Simulation summary

NbAgNa2Se4 (space group C2, no. 5) was studied in r2SCAN+rVV10, where its D$_{calc}$ equals 4.92 g cm⁻³, its energy above the convex hull of competing phases equals 21 meV/atom and its atomization energy per atom equals 3.78 eV per atom.
K$_{2}$PdBr$_{4}$ (space group P4/mmm) was studied in r2SCAN+rVV10, where its formation energy per atom equals -1.3 eV per atom. Experiment gives it a formation enthalpy of -938.1 kJ/mol, or -1.389 eV/atom (298 K).
Within r2SCAN+D4, averaged at 300 K, Hg$_{2}$SO$_{4}$ (space group Pmma) is found to have an average hole effective mass of 0.53 m_0.
LiBeSb (space group R3m) was studied in r2SCAN+rVV10, without spin-orbit coupling, where its electron band mass equals 0.39 m_0.
RbNbSeS2 (space group Cmc21) was studied in r2SCAN meta-GGA, where its computed band-gap energy equals 0.3 eV.
Within DFT (PBEsol), TiGeO4 (space group P2/c) (remark: without LO-TO splitting) is found to have a top zone-centre optical mode of 781 cm-1.
Within PBE0, LaNbO4 (space group I41/a) is found to have an atomic volume of 14 Å^3/atom. In the lab, LaNbO4 (C2/c) shows a volume of 13.95 Å³/atom (diffraction).
Within PET-MAD, anharmonic (SCPH), on a structure that the potential relaxed and DFT didn't, PbZrF$_{8}$ (space group P-4) (temperature: 300) is found to have a minimum static SCPH frequency in the supercell at 300 K with a machine-learning interatomic potential of 60 cm-1, a lowest cell-doubling ω$_{static}$ (SCPH, 300 K, MLIP) of 62 cm-1, an anharmonicity metric σ$_{A}$ (MLFF-based SCPH, T = 300 K) of 0.28, a SCPH phonon free energy at 300 K using a machine learning interatomic potential of 21.6 meV/atom and a lowest temperature of dynamical stability from SCPH with an MLIP of 0.0 K.
LiAuTe (space group F-43m) was studied in r2SCAN+rVV10, where its formation energy per atom equals -0.6 eV per atom.
Within HSE06 hybrid DFT, K$_{2}$TeI$_{2}$Cl$_{4}$ (space group Pnnm) is found to have a computed band-gap energy of 2.5 eV.
NaVO3 (space group Pm) was studied in r2SCAN meta-GGA, where its compression modulus equals 63 GPa.
Within r2SCAN+rVV10 with independent particles and HSE06's gap, As2Se3 (space group R-3m) is found to have an independent-particle electronic dielectric constant of 28.80, a spread of the absorption onset energy E$_{onset}$ between polarisations of 0.04 eV and an α(589 nm) of 71.35 per μm. As measured, As2Se3 (phase not stated) has an electronic permittivity of 10.5 (along a, 300 K).
Within r2SCAN meta-GGA, SrGa$_{2}$ThO$_{6}$ (space group R3) (remark: without LO-TO splitting) is found to have a top zone-centre optical mode of 725 cm-1.
Within r2SCAN meta-GGA, PbZn(SCN)4 (space group C2) is found to have an ion-clamped dielectric constant of 3.44, a lowest optical phonon frequency ω$_{opt}$(Γ) of 29 cm-1 and a top of the phonon spectrum at Γ with the LO–TO correction applied of 2210 cm-1.
SrNi$_{2}$Be$_{3}$Al$_{6}$ (space group P6/mmm) was studied in DFT (PBE), where its D$_{calc}$ equals 3.53 g cm⁻³, its energy above the convex hull of competing phases equals 53 meV/atom, its atomization energy per atom equals 3.88 eV per atom and its density of states at the Fermi level equals 0.27 per eV per atom.
RhCs3Cl2F4 (space group I4/m, no. 87) was studied in HSE06 hybrid DFT, where its computed direct band gap equals 3.68 eV.